We ran HSE on Ge1 In2 Pd3 (P6/mmm) and found that its lowest optical phonon at the zone centre (negative if imaginary) is -106.5 cm⁻¹.
We ran GGA-PBEsol on Al2 Mg1 Se4 (I-42m) and found that its static dielectric constant is 8.3.
We ran BEEF-vdW on N1 W1 Zr1 (Imma) and found that its formation energy is -0.59 eV/atom.
We ran rVV10 on strontium superoxide (SrO4) (P2/m) and found that its density is 3.371 g/cm³, its mean distance to the nearest neighbour is 1.621 Å, its lattice constant a is 3.484 Å, its lattice constant b is 3.529 Å, its lattice constant c is 6.084 Å and its β of the conventional cell is 93.36 °.
When Br5 Cl1 Cs2 Ge1 (I4mm) is calculated with AM05, the volume is 33.3 Å³/atom.
We ran MACE-MPA-0 (machine-learned potential) on Au1 N1 Ta1 Zr2 (P4/mmm) and found that its lowest optical phonon at the zone centre (negative if imaginary) is 68.37 cm⁻¹.
We ran DD-r²SCANH on strontium carbonate (SrCO3) (R3m) (-0.75% (11-20) biaxial strain) and found that its calculated smallest direct gap is 8.501 eV.
When PbZrO3 (P21/m) (at 4 GPa) is calculated with HSE, the calculated band gap is 3.85 eV.
We ran r²SCAN on Au4SnSb (P4mm) (remark: doubtful: it relaxed to a cell whose proportions differ from the given one's by over 8%) and found that its density of states within about 0.2 eV of the Fermi level is 0.314 states/eV per atom, its Drude plasma energy (mean over directions) is 6.100 eV, its Drude plasma energy (in the basal plane) is 6.245 eV, its Drude plasma energy (along c) is 5.797 eV, its resistivity times mean free path, ρλ (mean over directions) is 13.07 10⁻¹⁶ Ω m² and its resistivity times mean free path, ρλ (in the basal plane) is 12.48 10⁻¹⁶ Ω m².
When 9R-barium ruthenate (R-3m) (-1.6% axial strain in the [0001] direction) is calculated with r²SCAN+SOC, the density of states within about 0.4 eV of the Fermi level is 0.590 states/eV per atom, the energy relative to the unstrained cell is 2.456 meV/atom and the uniaxial stress, positive in tension is -3.624 GPa.
We ran r²SCAN+rVV10 on W3VSe4Te4 (Pmm2) and found that its density is 8.525 g/cm³, its mean distance to the nearest neighbour is 2.582 Å, its lattice constant a is 3.429 Å, its lattice constant b is 13.64 Å, its lattice constant c is 5.948 Å and its mean distance from the V site to its 6 nearest neighbours is 2.571 Å.
We ran GGA-PBEsol on Ni2PdSn (I4/mmm) (on the lattice of Ni2AuSn) and found that its density of states within about 0.4 eV of the Fermi level is 0.843 states/eV per atom.
When Ca1 Se3 Sr2 (P-3m1) is calculated with evGW0@r²SCAN, the calculated smallest direct gap is 4.805 eV.
When Zr4VCr3Ge4 (C2/m) is calculated with r²SCAN (remark: doubtful: two programs disagree under PBEsol), the largest spin moment on one atom is 3.171 μB.
When Hf2 O1 Si1 (P6_3/mmc) (+1.5% (0001) biaxial strain) is calculated with r²SCAN, the volume is 14.7 Å³/atom.
We ran vdW-DF-C09 on Hf1 Mo1 Ni1 Si2 (I-4m2) and found that its density of states within about 0.2 eV of the Fermi level is 0.720 states/eV per atom.
We ran GGA-PBEsol on Ag1 Cd1 La1 P2 (P3m1) (remark: doubtful) and found that its static dielectric constant is 26.3.
We ran evGW@r²SCAN on Al2 Ga2 P3 Sb1 (R3m) (shear strain of +2.25% between the [0001] and [1-100] directions) and found that its calculated band gap is 1.29 eV.
When cadmium oxide (CdO) (Fm-3m) (under biaxial strain of +1.6% in the (001) plane, other dimensions fixed) is calculated with PET-OMAD-S (machine-learned potential), the energy relative to the unstrained cell is 6.031 meV/atom and the mean in-plane stress, positive in tension is 4.502 GPa.
We ran GGA-PBEsol on Au1 Ga3 La1 (I4mm) and found that its density of states within about 0.2 eV of the Fermi level is 0.280 states/eV per atom, its Drude plasma energy (mean over directions) is 4.144 eV, its Drude plasma energy (in the basal plane) is 4.235 eV, its Drude plasma energy (along c) is 3.957 eV, its resistivity times mean free path, ρλ (mean over directions) is 21.27 10⁻¹⁶ Ω m² and its resistivity times mean free path, ρλ (in the basal plane) is 20.29 10⁻¹⁶ Ω m².
We ran GGA-PBEsol on Co1 Ir3 (Pm-3m) and found that its resistivity at 300 K is 8.5 μΩ cm.
We ran rVV10 on Cu2Br3Cl (Pm) and found that its mean distance from the Cu site to its 4 nearest neighbours is 2.417 Å.
When B1 Li1 O4 Sn1 (I-4) is calculated with r²SCAN, the electron effective mass is 0.55 m_e.
We ran mTASK on In1 La1 Li2 Te4 (P2/m) and found that its electron effective mass is 0.57 m_e.
We ran GGA-PBEsol on FrCs3Br4 (Cmmm) and found that its bulk modulus is 13 GPa.
We ran mTASK on silver tetracyanoborate (AgBC4N4) (P-43m) (-1% axial strain in the [001] direction) and found that its calculated band gap is 5.17 eV.
When Ga1 N1 Y3 (Pm-3m) (+0.8% axial strain in the [001] direction) is calculated with DFT-LDA, the density of states within about 0.2 eV of the Fermi level is 0.343 states/eV per atom, the energy relative to the unstrained cell is 0.782 meV/atom and the uniaxial stress, positive in tension is 1.637 GPa.
We ran r²SCAN+D3(BJ) on rhombohedral antimony telluride (shear strain of +1.2% between the [11-20] and [0001] directions) (remark: without LO-TO splitting) and found that its highest zone-center phonon is 174 cm-1. Experiment gives unstrained Sb2Te3 (rhombohedral, R-3m) a highest zone-centre phonon of 165 cm⁻¹ (Raman spectroscopy).
We ran r²SCAN on Be2 Cd1 Se4 Te2 Zn3 (P1) and found that its electron effective mass is 0.16 m_e.
We ran revTPSS on Ca10MgCd (I4/mmm) and found that its calculated band gap is 0.00 eV.
When Ga1 Rh1 Sc1 (P-6m2) is calculated with PET-MAD-S 1.6 (machine-learned potential), the volume is 16.7 Å³/atom.
When Cu1 Pb1 Sr1 (I4_1md) is calculated with HSEsol, the volume is 27.3 Å³/atom.